DFT results

Pd1 Pt1 Si2 [P4mm, tetragonal] (ε_[100] = +0.5%, uniaxial) was studied in HSE03, where its volume equals 14.3 Å³/atom.

Within PET-OMat-S (machine-learned potential), Eu1 Pt5 [P6/mmm, hexagonal] is found to have a volume of 18.8 Å³/atom.

Within rev-vdW-DF2, S3 Zr1 [P2₁/m, monoclinic] (ε_[001] = -0.75%, uniaxial) is found to have a volume of 20.6 Å³/atom.

Fe5 Ni6 Pt1 [Immm, orthorhombic] was studied in EAM (force field), where its volume equals 11.3 Å³/atom.

Within PET-OMat-S (machine-learned potential), Ge2 Se5 [C2/m, monoclinic] is found to have a volume of 27.6 Å³/atom.

In the lab, C30H36Br2N2O4 (P-1) shows a volume of 9.52 Å³/atom (153 K, diffraction). Within rVV10, C₃₀H₃₆Br₂N₂O₄ [P1̄, triclinic] is found to have a volume of 9.2 Å³/atom.

Within CHGNet 0.3.0 (machine-learned potential), La2 Ni1 O6 Zr1 [R3̄, rhombohedral] (remark: not the ground state) is found to have a volume of 13.4 Å³/atom.

As measured, Br6 Hg3 Se2 Zr1 (P21/c) has a volume of 29.88 Å³/atom (diffraction). Br6 Hg3 Se2 Zr1 [P2₁/c, monoclinic] was studied in PET-MAD-S 1.6 (machine-learned potential), where its volume equals 31.0 Å³/atom.

Within SevenNet-l3i5 (machine-learned potential), Mg1 Mn1 Se2 [P4̄m2, tetragonal] (pressure: 1.5 GPa) is found to have a volume of 25.7 Å³/atom.

Within DFT (r2SCAN), Pd1 Te5 [C2/m, monoclinic] (+1% isotropic strain within the (001) plane) is found to have a volume of 30.2 Å³/atom.

In the lab, AgIn2 (I4/mcm) shows a volume of 22.17 Å³/atom (diffraction). Within hybrid DFT (HSE06), φ-AgIn₂ is found to have a volume of 22.7 Å³/atom.

Within PET-OMat-S (machine-learned potential), CoAgSb6 [R-3] is found to have a volume of 25.1 Å³/atom.